Cu7Ni (Fm-3m) by PBEsol → B0 173 GPa
NaCl-type tin arsenide by PET-OMat-S (machine-learned potential) → B0 66 GPa
In2AuSb3 (Imm2) by PET-OMat-S (machine-learned potential) → B0 40 GPa
Ba2SrO3 (P-3m1) by rigid-ion Morse (force field) → B0 63 GPa
In3GaSbAs3 (R3m) by PET-OMat-S (machine-learned potential) → B0 47 GPa
Ga6N5P (P3m1) by GFN1-xTB (tight binding) → B0 85 GPa
GaTaCl8 (P2) by PET-OMat-S+D3(BJ) (machine-learned potential) → B0 7 GPa
lithium hydroxide (R3m) by PBE+D3(BJ) → B0 52 GPa; vs experiment: LiOH (P4/nmm): bulk modulus = 11.4 GPa (neutron powder diffraction)
Cd2Hg6S5Se3 (P3m1) by Stillinger-Weber (force field) → B0 61 GPa
ThPt2 (Fd-3m) by PBEsol → B0 194 GPa
HgZnSTe (R3m) by Stillinger-Weber (force field) → B0 69 GPa
Co3Pt2Mn2 (I4/mmm) by PET-OMat-S (machine-learned potential) → B0 189 GPa
K2Ag2SeTe (P4mm) by PBEsol → B0 29 GPa
LiAgIn2Te4 (I-4) by PET-OMAD-S (machine-learned potential) → B0 33 GPa
cubic rubidium sulfide by r2SCAN+D3(BJ) → B0 19 GPa
rock-salt rubidium fluoride by SevenNet-0 (machine-learned potential) → B0 25 GPa; vs experiment: bulk modulus = 27.3 GPa (298 K)